DFT results

At the HISS+SOC level, SrW2O6 [C2/m, No. 12] shows a calculated direct gap Eg,dir of 3.127 eV, a GH of 54.97 GPa, a VRH-averaged elastic modulus E of 142.8 GPa, a Poisson's ratio (Hill) of 0.299, an isotropic aggregate VP of 5.104 km s⁻¹ and a polycrystalline transverse sound velocity of 2.734 km s⁻¹.
At the AM05 level, Au4In7Sn [P-43m, No. 215] (remark: doubtful) shows an electronic density of states near the Fermi level (within about 0.4 eV) of 0.328 states/eV per atom.
According to PBEsol+SOC, Rh3NiGa2 [P-3m1, No. 164] (+2.25% shear strain between [0001] and [11-20]) has an electronic density of states near the Fermi level (within about 0.2 eV) of 0.903 states/eV per atom, a maximum local spin moment of 0.588 Bohr magnetons and a largest absolute orbital contribution to an atom's magnetic moment of 0.079 Bohr magnetons.
According to DFT-LDA, Hf2TiSe4Te2 [P3m1, No. 156] (remark: doubtful: it includes the strain energy of another functional's geometry) has a formation energy per atom of -1.09 eV/atom.
According to MACE-MPA-0 (machine-learned potential), MgZn3S2Te2 [C2, No. 5] has a V/N of 25.4 A^3/atom.
At the Stillinger-Weber (force field) level, Zn2STe [P3m1] shows a V/N of 24.3 A^3/atom.
According to r²SCAN, Cd3ZnS2Te2 [R3m, No. 160] has a density ρ of 5.265 g/cm³, an average nearest-neighbor distance ⟨dNN⟩ of 2.542 angstrom, an a-axis lattice constant of 4.315 angstrom, a lattice parameter c of 42.36 angstrom and a Zn-site bond length averaged over the 4 nearest neighbours of 2.568 angstrom.
According to DFT-LDA, MgSeO4 [I-4, No. 82] has an average electron effective mass of 0.65 m_e.
According to r²SCAN, hcp Ni has a V/N of 10.5 A^3/atom. In the lab, Ni (Fm-3m) shows a volume of 10.94 Å³/atom (diffraction).
At the GGA-PBEsol level, MgCdZn2O4 [I-4m2, No. 119] shows a single-crystal elastic constant C33 of 267.9 GPa, a single-crystal elastic constant C44 of 78.25 GPa, a Poisson's ratio (Hill) of 0.318, an isotropic aggregate VP of 6.303 km s⁻¹, a polycrystalline transverse sound velocity of 3.256 km s⁻¹ and a θD from elastic constants of 494.0 K.
According to DFT-LDA, HgZn2S3 [R3m] has a θD from elastic constants of 254.7 K.
According to WC, L12 CrNi3 has a magnetization M of 0.57 μB per atom.
At the PET-OMAD-S (machine-learned potential) level, ZrPd2Hg [Fmmm, No. 69] shows an ω_max(Γ) of the simulation cell of 192.7 cm^-1.
At the r²SCAN level, CaCu4P2 [R-3m, No. 166] (-0.5% biaxial strain in the (0001) plane) shows an electronic density of states near the Fermi level (within about 0.2 eV) of 0.192 states/eV per atom, a strain energy of 0.565 meV atom⁻¹ and an average in-plane normal stress (+ tensile, − compressive) of -1.274 GPa.
According to GGA-PBEsol, Li2Be2PAs [P-6m2, No. 187] (remark: without LO-TO splitting) has a highest-frequency Γ mode without LO–TO splitting of 661 cm^-1.
At the HSE level, BeZn4SeTe4 [R3m] shows a calculated direct gap Eg,dir of 1.839 eV.
At the TASK level, MgHg3S4 [I-42m, No. 121] shows a hole effective mass mh* harmonically averaged over directions of 0.387 m_e.
At the WC level, Al2CO [R-3m, No. 166] shows a calculated direct gap Eg,dir of 0.710 eV.
At the GFN1-xTB (tight binding) level, Al3GaP4 [Amm2, No. 38] shows a V/N of 22.7 A^3/atom.
At the MACE-MPA-0 (machine-learned potential) level, Zr2VCN [C2, No. 5] shows a formation energy per atom of -0.89 eV/atom.
According to r2SCAN+rVV10, PtSeS [P2/m, No. 10] has a V/N of 20.7 A^3/atom.
At the PET-OMAD-S+D3(BJ) (machine-learned potential) level, Ga7As2Sb5 [R3m, No. 160] shows a lowest zone-center optical phonon frequency (negative if imaginary) of 25.43 cm^-1, a Tr(κL)/3 at room temperature of 14.79 W/m·K, a basal-plane (⊥ c) lattice thermal conductivity at room temperature of 15.58 W/m·K, a phonon thermal conductivity along the c-axis at room temperature of 13.20 W/m·K and a mean phonon thermal conductivity κph at room temperature, excluding phonon-isotope scattering of 15.04 W/m·K.
At the rVV10 level, SbS [P-3m1] (+0.75% shear strain between [11-20] and [0001]) shows a strain energy of 0.082 meV atom⁻¹ and a shear stress τ of 0.163 GPa.
At the HSE06+D3 level, Ga2TeS [P63mc, No. 186] (at 3 GPa) shows a calculated direct gap Eg,dir of 1.334 eV.